When HfNi₄Au (F-43m) is calculated with hybrid DFT (HSE06), the calculated bandgap is 0.00 eV. We ran N12 on ordered Cd₀.₅Zn₀.₅S₀.₅Se₀.₅ (P-4m2) and found that its calculated bandgap is 1.23 eV. Experimentally, Cd0.5Zn0.5S0.5Se0.5 (wurtzite, P63mc) has a band gap of 2.43 eV (film, 300 K, optical transmission). When SnBiO₂Cl (I4mm) is calculated with DD-r²SCANH, the calculated bandgap is 2.79 eV. When Li₃H₃I₂ClBr₃ (Cm) is calculated with DFT (r2SCAN), the calculated bandgap is 4.37 eV.